compound  symmetry  system  method  remark  result  observed
Hf3ZrMo2N6  R3  -  r²SCAN  -  DOS within ~0.4 eV of EF 0.430 states/eV per atom  -
Sb2S3  Pnma  -  PBE+D3  -  calculated bandgap 1.2 eV  band gap = 1.7 eV (orthorhombic stibnite, single crystal, optical absorption)
SiO2  Cc  -  Tersoff (force field)  -  mean atomic volume 16 Å^3/atom  volume = 14.74 Å³/atom (diffraction)
SiS2  P42/nmc  2D form, 4 layers  rSCAN  -  calculated bandgap 1.9 eV  -
ZrMoN2 (11-20) surface  P-6m2  4.5 Å film  GGA-PBE  doubtful: it includes the strain energy of another functional's geometry  specific surface energy 1.9 J/m^2  -
TaMoS3Te  P3m1  neutral Te vacancy, 24-atom cell, from the pure elements  r2SCAN+rVV10  doubtful: it includes the strain energy of another functional's geometry  defect formation enthalpy ΔHf 2.1 eV  -
Na3AsS4  I-43m  As-site Ge, 1 in 4  GGA-PBEsol  -  calculated widest band gap in the vicinity of the Fermi level 1.440 eV; calculated E_gap (HOMO-LUMO) 0.000 eV  -
rock-salt PbSe (110) surface  Fm-3m  8.8 Å film  GGA-PBE  -  electron affinity χ 3.6 eV  PbSe (Fm-3m): electron affinity = 4.2 eV
Sn2SSe3  P21/m  sheet, 1 layer  r²SCAN  -  calculated minimum vertical band gap 1.279 eV  -
Sr4Al3GaGe4  P-6m2  -  GGA-PBEsol  -  enthalpy of formation -0.5 eV per atom  -
L12 Cu3Pt  -  neutral Pt vacancy, 32-atom cell  GGA-PBEsol  -  average outward breathing displacement of the defect's nearest neighbours -0.045 Å; maximum host-atom displacement 0.045 Å  -
MoSiC2  P63mc  N substituting for C (next to 3 Mo and 1 Si), 1 in 16  r²SCAN  -  substitutional energy -1.6 eV  -